Q: What does GW (G0W0 from PBE) give for trigonal ordered Mg₀.₅Zn₀.₅O (P3m1, No. 156) (ε_biax = +0.5% in the (0001) plane)?
A: The theoretical bandgap energy is 3.08 eV.
In the lab, Mg0.5Zn0.5O (alloy, P63mc) shows a band gap of 4.5 eV (film).

Task: estimate the DFT-PBEsol result for monoclinic ordered Hg₀.₁₂₅Zn₀.₈₇₅Se₀.₁₂₅Te₀.₈₇₅ (Pm, No. 6) (-2% strain applied along the [001] axis).
Answer: theoretical bandgap energy 0.55 eV

Q: What does HSE06+D3(BJ) give for wurtzite CuCl (P6₃mc, No. 186)?
A: The theoretical bandgap energy is 2.44 eV.
As measured, CuCl (phase not stated) has a band gap of 3.4 eV (4.2 K, direct).

Task: estimate the GW (G0W0 from PBE) result for trigonal ordered Mg₀.₅Cd₀.₅S₀.₅Se₀.₅ (P3m1, No. 156).
Answer: theoretical bandgap energy 2.99 eV

Task: estimate the DFT-PBE result for monoclinic ordered Zr₀.₅Ti₀.₅Ge₀.₅Si₁.₅ (C2, No. 5) (ε_biax = -1% in the (001) plane).
Answer: theoretical bandgap energy 0.00 eV

Q: What does optB88-vdW give for orthorhombic ordered Hf₀.₂₅Ti₀.₇₅Si (Pmmn, No. 59)?
A: The theoretical bandgap energy is 0.00 eV.

Task: estimate the HSE06@PBE result for SiGe5N8 (Pm) (-0.5% uniaxial strain along [010]).
Answer: theoretical bandgap energy 4.05 eV

Q: What does optB86b-vdW give for tetragonal AlNbO₄ (P4̄m2, No. 115) (under 20 GPa pressure)?
A: The theoretical bandgap energy is 2.42 eV.

Q: What does B3LYP+D3(BJ)-ATM give for rhombohedral ordered Ga₀.₇₅Al₀.₂₅N (R3̄m, No. 166)?
A: The theoretical bandgap energy is 2.90 eV.
When Ga0.75Al0.25N (alloy, P63mc) is measured, the band gap is 3.95 eV (film, 106 nm, 300 K, spectroscopic ellipsometry).

Task: estimate the DFT-HSE06 result for tetragonal SrHfO₃ (P4mm, No. 99).
Answer: theoretical bandgap energy 5.32 eV
Measurements on SrHfO3 (cubic perovskite, Pm-3m) find a band gap of 6.1 eV.

Q: What does WC give for Sc2LuAlO6 (P-6m2) (at 3 GPa)?
A: The theoretical bandgap energy is 3.47 eV.

Q: What does HSE06@PBE give for orthorhombic ordered Sr₀.₅Ca₀.₅ZrO₃ (Imm2, No. 44)?
A: The theoretical bandgap energy is 5.61 eV.